1. LuPd₂Au (No. 12): r²SCAN cell volume per atom 17.2 A^3/atom
2. AgAl7 (P4/mmm): r²SCAN cell volume per atom 16.2 A^3/atom
3. NiPtBr6 (R-3): GGA-PBEsol (remark: not the ground state) cell volume per atom 23.6 A^3/atom
4. V₂Ru₃Zn (No. 123), -1.6% uniaxial strain along [001]: HSE cell volume per atom 13.2 A^3/atom
5. ordered Ta₀.₅Nb₀.₅Bi (No. 25), -2% biaxial strain in the (010) plane: PET-MAD-S 1.6 (machine-learned potential) cell volume per atom 22.5 A^3/atom
6. ScMnAsO (No. 129), -0.5% biaxial strain in the (001) plane: r²SCAN cell volume per atom 15.3 A^3/atom
7. ZnInGaTe₄ (No. 82): r2SCAN+D4 cell volume per atom 31.9 A^3/atom
8. B2 NiAl (Pm-3m), -2% uniaxial strain along [110]: PET-MAD-S 1.6 (machine-learned potential) cell volume per atom 11.6 A^3/atom [experiment: unstrained NiAl (Pm-3m): volume = 11.96 Å³/atom (diffraction)]